Simulation summary

Compound & Symmetry & Method & Result & expt. \\
\hline
SrBiO₂Cl & Cmcm & HSE06+D3 & calculated smallest direct band-gap energy Eg,dir 4.72 eV; ρ_calc 6.37 g/cm3; formation energy with respect to competing phases -57 meV per atom & band gap = 3.5 eV (powder) \\
CoAsP₂ & Imm2 & r2SCAN+rVV10 & atomic volume 15.1 Å3/atom & - \\
Pb₂NiIrO₆ & R3m & PBE & atomic volume 12.8 Å3/atom & - \\
MnCo₄Ga₂Al & P4/mmm & r2SCAN & K0 178 GPa & - \\
cesium nitrate & P6₃mc & r2SCAN+rVV10 & magnetic moment 0.00 Bohr magnetons per atom & - \\
NbV₂O₆ & Pc & r2SCAN+U & formation energy per atom -2.70 eV atom⁻¹ & - \\
arsenic(III) oxide & P1 & r2SCAN+D4 & magnetic moment 0.00 Bohr magnetons per atom & - \\
La4Sb3 & I-43d & r2SCAN & magnetic moment 0.00 Bohr magnetons per atom & - \\
Y₂Th₂O₇ & R3̄m & r2SCAN & formation energy per atom -3.98 eV atom⁻¹ & - \\
rutile vanadium dioxide & - & PBE & magnetic moment 0.33 Bohr magnetons per atom & - \\
YMnGa & Amm2 & r2SCAN & largest atomic magnetic moment 3.91 μB; saturation magnetization 0.19 T; absolute DOS spin polarization at EF 79 %; ferromagnetic stabilization energy relative to the lowest competing magnetic order -183.9 meV per magnetic atom & - \\
La₂NiCoO₆ & P2₁/c & HSE06 & formation energy per atom -2.42 eV atom⁻¹ & - \\